Computed values

r²SCAN run on VW2AlC2 (P63/mmc) finished: E_form = -0.20 eV/atom
HSE06 run on Sn2(BF4)F3 (P3m1) finished: calculated bandgap energy = 5.07 eV
r2SCAN+rVV10 run on chalcopyrite LiInTe2 (I-42d) finished: atomic volume = 32.7 Å^3/atom
r²SCAN run on AgCd(NO2)3 (C2) finished: atomic volume = 15.2 Å^3/atom
r²SCAN run on ZnRu2Si (Fm-3m) finished: E_form = -0.36 eV/atom
PBEsol run on Cd2PdLi (Fm-3m) finished: magnetic moment = 0.00 μB per atom
PBEsol, with the gap widened to HSE06's run on 4H-lead iodide finished: high-frequency dielectric constant with the band gap corrected to the HSE06 value = 5.5, static dielectric constant with the band gap corrected to the HSE06 value = 17.8
vdW-DF-cx run on GeSiBr (P-3m1) finished: atomic volume = 25.9 Å^3/atom
PBEsol run on ZrPt (Cmcm) finished: calculated bandgap energy = 0.00 eV; vs measured: band gap 0 eV (a metal, no gap)
r2SCAN+rVV10 run on Ru3Hf2LuSi3 (Ama2) finished: mass per unit volume = 10.81 g/cm³, energy above the convex hull of competing phases = 13 meV per atom, atomisation energy per atom = 6.80 eV/atom, density of states at the Fermi level = 0.26 per eV per atom
r²SCAN run on Rb2AgPdCl5 (P4/mmm) finished: atomic volume = 28.6 Å^3/atom
HSE06 run on monoclinic silicon arsenide finished: calculated lowest direct bandgap = 1.64 eV; vs measured: band gap 1.45 eV (powder, diffuse reflectance)